Computed values

formula & space group & case & method & result & observed \\
\hline
LaC9 & P-3m1 & - & r²SCAN & formation energy per atom -0.09 eV/atom & - \\
Li4CuAlSe4 & I222 & - & r2SCANh & theoretical band gap 3.45 eV & - \\
K3Sc3Zr2O10 & Cmcm & - & r2SCAN+rVV10 & shear modulus 41 GPa; Young's modulus 106 GPa & - \\
AlPS & P213 & - & PBE & volume per atom 17.3 A^3/atom & - \\
Tm2O2Se & P63/mmc & - & r²SCAN & ρ_calc 9.08 g/cc; energy above the convex hull of competing phases -68 meV/atom & - \\
gamma-LiBO2 & - & - & r2SCAN0 & theoretical minimum direct band gap 10.55 eV; ρ_calc 2.95 g/cc; energy above the convex hull of competing phases -36 meV/atom & LiBO2 (P21/c): optical gap 7.56 eV (vacuum-UV transmission cutoff), density 2.18 g/cm³ \\
tetragonal Sr2MgMoO6 & - & - & r2SCANh & volume per atom 12.2 A^3/atom & Sr2MgMoO6 (P-1): volume 12.29 Å³/atom (diffraction) \\
Fe6CuGa & Fm-3m & - & r²SCAN & maximum local moment m_max 2.74 Bohr magnetons; magnetisation μ0M 1.91 T; abs(P(EF)) 73 %; energy change from FM to the most stable non-FM ordering 139 meV per magnetic atom & - \\
Cs2BaI4 & Fd-3m & - & PBE & formation energy per atom -1.61 eV/atom & - \\
SrMn2SbAs & I4mm & - & r²SCAN & volume per atom 24.1 A^3/atom & - \\
Co9NiH2 & R-3m & double counting: fixed, kelvin: 600 & PBEsol+DMFT at 600 K with a fixed double counting, paramagnetic & band gap of the paramagnetic state from DMFT 0.0 eV; m*/m_DFT from DMFT 2.1; Sommerfeld constant per formula unit calculated within DMFT 114.4 mJ/(mol K²); largest persistent on-site moment along one axis in the paramagnetic DMFT solution 0.8 Bohr magnetons; largest equal-time local moment along one axis in DMFT 1.63 Bohr magnetons & - \\
NaFeF4 & I41/a & - & r2SCAN+U & energy above the convex hull of competing phases 55 meV/atom & - \\
Tl3AsO4 & P63 & - & PBE & volume per atom 24.7 A^3/atom & - \\
LiAlSi2O6 & P1 & - & HSE06 & theoretical minimum direct band gap 6.79 eV & - \\
CaCu2H2 & P6/mmm & - & r²SCAN & formation energy per atom -0.10 eV/atom & - \\
Ti2VC2 & C2/m & - & r²SCAN & volume per atom 11.6 A^3/atom & - \\
Y11Ni6Cd2 & Cm & - & r²SCAN & theoretical band gap 0.00 eV & - \\
WC & Pm-3m & - & r²SCAN & compression modulus 309 GPa & WC (WC type, P-6m2): bulk modulus 384 GPa \\
Ag3SbS3 & P63 & - & HSE06 & theoretical band gap 2.28 eV & Ag3SbS3 (pyrargyrite, R3c): optical gap 1.93 eV (single crystal, 300 K, synthetic crystal, absorption edge) \\
scheelite-type LuAsO4 & - & - & r2SCAN+rVV10 & ρ_calc 7.83 g/cc; energy above the convex hull of competing phases -236 meV/atom; E_coh per atom 5.82 eV/atom & - \\
KMoSe2 & Cmmm & - & r²SCAN & ρ_calc 4.37 g/cc; energy above the convex hull of competing phases 181 meV/atom; E_coh per atom 3.65 eV/atom & - \\
NaAl(CO3)(OH)2 & Imma & - & r²SCAN & net magnetization 0.00 μB per atom & - \\
LuAsO3 & P21/m & - & HSE06 & volume per atom 12.3 A^3/atom & - \\
Ac2MgS4 & Ama2 & - & r²SCAN & volume per atom 26.9 A^3/atom & - \\